DFT results

LiOH in R3m, no. 160, under uniaxial strain of -4.5% in the [0001] direction by DFT-r2SCAN -> static εr 7.7
CdCaCl4, 2D form, uniaxial strain εyy = +3%, y in-plane and ⊥ shortest lattice vector by DFT-r2SCAN -> ionization energy 8.41 eV
SiSSe in P3m1, no. 156 by PBE+D3(BJ) -> bulk modulus B 45 GPa
AlAu2Eu2 in P4/mbm, no. 127 by PBE+U -> maximum site-projected spin moment 6.760 Bohr magnetons
Co4LuB in P6/mmm, no. 191 by DFT-r2SCAN (remark: doubtful) -> V/N 11.9 Å^3/atom
Ni3Co3Fe2 in Pmmm, no. 47 by DFT-PBEsol -> N(EF) 0.853 states/eV per atom, spin polarisation in the vicinity of the Fermi level -60.55 %, maximum site-projected spin moment 2.700 Bohr magnetons
AgGaSeS in I212121 by DFT-PBEsol -> effective mass of electrons 0.08 m0
ordered AlSb0.5As0.5 in P-4m2, no. 115 by DFT-PBEsol -> direction-averaged hole mass mh (harmonic mean) 0.188 m0, VRH shear modulus G 33.18 GPa, aggregate Young's modulus Y (VRH) 84.39 GPa, stiffness matrix element C11 112.5 GPa, stiffness matrix element C12 26.22 GPa
ordered Sn0.5Si0.5O2 in Cmmm, no. 65 by DFT-PBE -> V/N 10.3 Å^3/atom
Zn2Au in Fm-3m, no. 225, lattice fixed to that of AuAl2 by DFT-PBEsol -> mean density of states in a window of roughly ±0.2 eV centred on EF 0.358 states/eV per atom, ⟨vF⟩ 11.40 10⁵ m/s, stiffness matrix element C11 90.64 GPa, stiffness matrix element C12 92.31 GPa, stiffness matrix element C44 -0.15 GPa
BP in Fm-3m, no. 225 by DFT-PBEsol -> V/N 9.9 Å^3/atom [experiment: BP (F-43m): volume = 11.68 Å³/atom (diffraction)]
CsCl-type RhZr by WC -> heat of formation -0.77 eV/atom